Calculated properties

Within PET-OMAD-S (machine-learned potential), Zn3Se2Te (Cc, #9) (remark: without LO-TO splitting) is found to have a highest-frequency Γ mode without LO–TO splitting of 219 cm⁻¹. The (11-20) surface of Sn3P4 (R-3m) (10.2 Å film) was studied in GGA-PBEsol, where its density of states N(E) averaged over approximately EF ± 0.2 eV equals 0.323 states/eV per atom. Within optPBE-vdW, a sheet of NbF4 (I4/mmm, #139) (3 layers) is found to have a cleaving energy of 0.46 J/m2. Within GGA-PBEsol, Nb8CuRh7 (I4/mmm, #139) (middle pair) is found to have a density of states N(E) averaged over approximately EF ± 0.4 eV of 0.845 states/eV per atom and a pairwise interaction energy ΔE_int (positive = repulsive) of -0.026 eV. Within HSE, MgCdSeTe(11-20) surface (R3m, #160) (6.6 Å film) is found to have a specific surface energy of 0.33 J/m2. Within mBEEF, a neutral H_{i} center in Y2ScN3 (Cmc21, #36) (36-atom cell, from the pure elements) (remark: doubtful: it includes the strain energy of another functional's geometry) is found to have a formation energy of 1.26 eV. Within r²SCAN, a neutral V_{Zn} center in Mo2ZnO4 (P-1, #2) (42-atom cell) is found to have a density of states N(E) averaged over approximately EF ± 0.4 eV of 0.300 states/eV per atom. Within HSE06+D3(BJ), a sheet of UNI (P4/nmm, #129) (1 layer) is found to have a maximum site-projected spin moment of 1.620 μ_B. An O_{F} center in NaRhF6 (Fm-3m, #225) (16.7% O) was studied in HSE12, where its total magnetization of the cell equals 3 μ_B and its maximum site-projected spin moment equals 1.146 μ_B. NbMoCo4(10-10) surface (P-3m1, #164) (8.1 Å film) was studied in HSE, where its density of states N(E) averaged over approximately EF ± 0.2 eV equals 0.318 states/eV per atom and its near-EF spin polarization equals 28.00 %. Within GGA-PBEsol, a Ga_{Pt} center (next to 2 Co, 4 Fe, 2 Ni and 4 Pt) in Fe4Co2Pt5Ni5 (Amm2, #38) (1 in 10) is found to have an energy of substitution of -0.58 eV. Ag2CuTaTe4 (P-42m) was studied in DFT-LDA, where its computed bandgap energy equals 1.01 eV. Cd5S2Se3(100) surface (Imm2, #44) (8.5 Å film) was studied in HSE, where its mean nearest-neighbour distance equals 2.541 Å, its slab thickness between the outermost nuclei equals 6.945 Å and its shortest interatomic distance equals 2.476 Å. Within HISS, TiAuAl (F-43m, #216) is found to have a Hill shear modulus of 66.51 GPa, an aggregate Young's modulus Y (VRH) of 172.2 GPa, a single-crystal elastic constant C11 of 200.9 GPa, a single-crystal elastic constant C12 of 109.0 GPa, a single-crystal elastic constant C44 of 85.22 GPa and a VRH Poisson's ratio of 0.294. RhGa4(110) surface (P-421c, #114) (10.5 Å film) was studied in GGA-PBEsol, where its density of states N(E) averaged over approximately EF ± 0.2 eV equals 0.330 states/eV per atom. Within r²SCAN, the (11-20) surface of SrMgIrO6 (P312) (7.8 Å film) is found to have a density of states N(E) averaged over approximately EF ± 0.2 eV of 0.290 states/eV per atom. Within r²SCAN+D3(BJ), Sc2AlN3(100) surface (P21/m, #11) (5.3 Å film) is found to have a computed bandgap energy of 0.00 eV. CeRuSn(010) surface (C2/m, #12) (9.5 Å film) was studied in r²SCAN+rVV10, where its WF equals 3.87 eV. V2CGe (P63/mmc, #194) was studied in PET-MAD-S 1.6 (machine-learned potential), where its atomic volume equals 11.8 A^3/atom. Ba2SnSiS6 (C2, #5) was studied in HSE12+SOC, where its median of the optical transition energies equals 7.873 eV. RbPtO6I(11-20) surface (P312, #149) (10.4 Å film) was studied in vdW-DF2 (remark: doubtful: it includes the strain energy of another functional's geometry), where its specific surface energy equals 0.58 J/m2. Hf2TiCrN4(100) surface (I-4m2, #119) (10.9 Å film) was studied in HSE (remark: doubtful: this k-mesh is coarse for a metal), where its WF equals 2.47 eV. Within DFT-LDA, the (001) surface of Sc3GeTe2 (Fddd) (18.0 Å film) is found to have a WF of 3.92 eV. Within PET-MAD-S 1.6 (machine-learned potential), Ti2MoCu (P4/mmm) is found to have a lowest Γ-point phonon frequency excluding acoustic modes (imaginary reported as negative) of 149.4 cm⁻¹. Ba2LaRuS6 (Fm-3m, #225) was studied in SevenNet-l3i5 (machine-learned potential) (remark: not the ground state), where its heat of formation equals -1.28 eV/atom. Within HSE, Mo3Al2C(001) surface (P4132, #213) (6.8 Å film) is found to have a computed bandgap energy of 0.00 eV. Measurements on bulk Mo3Al2C (P4132) find a band gap of 0 eV (a metal, no gap). Within r²SCAN+D3(BJ), a P_{Te} center in CsAlTe2 (C2/c, #15) (1 in 24) is found to have a computed widest DOS gap near the Fermi level EF of 1.697 eV and a computed energy separation between the highest filled and lowest empty states of 0.775 eV. An Al_{Zn} center in LaPt2ZnSi (P4/nmm, #129) (25% Al) was studied in r²SCAN, where its density of states N(E) averaged over approximately EF ± 0.4 eV equals 0.648 states/eV per atom. Within GGA-PBEsol, HfTaNiSi2(010) surface (C2/m, #12) (5.7 Å film) is found to have a specific surface energy of 2.67 J/m2. Within rVV10, In5Ga3Se8 (Pm) is found to have a computed energy separation between the highest filled and lowest empty states of 0.000 eV. The (001) surface of V11Fe (Immm) (18.6 Å film) was studied in r²SCAN, where its density of states N(E) averaged over approximately EF ± 0.2 eV equals 1.271 states/eV per atom. Au4In(100) surface (I4/m, #87) (6.6 Å film) was studied in GGA-PBEsol, where its specific surface energy equals 1.01 J/m2.